CaMoO4 (space group I4_1/amd, No. 141) by MS1 => calculated band-gap energy 4.28 eV [measured: CaMoO4 (tetragonal scheelite, I41/a): band gap 4.5 eV (single crystal, optical absorption)]
antifluorite Be2C by HSE06 hybrid DFT => calculated band-gap energy 1.92 eV
PbSnSTe (space group Cm), (010) surface, 10.7 Å film by HSE06 hybrid DFT => calculated band-gap energy 0.88 eV
RbAuTe (11-20) (space group P6_3/mmc, No. 194), 9.4 Å thick film by HSE12s => calculated band-gap energy 2.55 eV